Computed values

| formula | space group | system | method | remark | result | experimental value |
|---|---|---|---|---|---|---|
| In3NPAs | P3m1 | external pressure of 1 GPa | rev-vdW-DF2 | - | electronic density of states near the Fermi level (within about 0.2 eV) 0.118 states/eV per atom | - |
| MgB2GeN4 | I-42m | uniaxially strained by +1.2% along [100] | GLLB-SC | - | computed band gap Eg 5.43 eV | - |
| Ba2Bi3 | Immm | - | HSE06 | - | cell volume per atom 38.9 Å³ per atom | volume = 38.43 Å³/atom (293 K, diffraction) |
| SrRhO6I | P312 | - | BLYP | without LO-TO splitting | highest optical phonon frequency at Γ 602 cm-1 | - |
| PtLi2In | P4/mmm | - | MACE-MPA-0 (machine-learned potential) | - | wavenumber of the lowest-lying optical phonon at the Brillouin zone centre (negative if imaginary) 81.40 cm-1 | - |
| Heusler MnCo2Sb | Fm-3m | - | PBEsol | - | cell volume per atom 13.0 Å³ per atom | - |
| ε-tricobalt nitride | - | uniaxially strained by +0.75% along [0001] | r2SCAN | - | unit-cell parameter a 4.522 angstrom; c-axis length 4.308 angstrom; density 8.306 g/cm³; mean nearest-neighbour (NN) spacing 1.869 angstrom; shortest Co–neighbor distance in the first coordination shell 1.869 angstrom; maximum first-shell Co–neighbour separation r_max 1.869 angstrom | unstrained Co3N (hexagonal close-packed): density = 7.92 g/cm³ |
| CaPbC4N4S4 | C2 | - | r2SCAN | - | wavenumber of the lowest-lying optical phonon at the Brillouin zone centre (negative if imaginary) 42.92 cm-1 | - |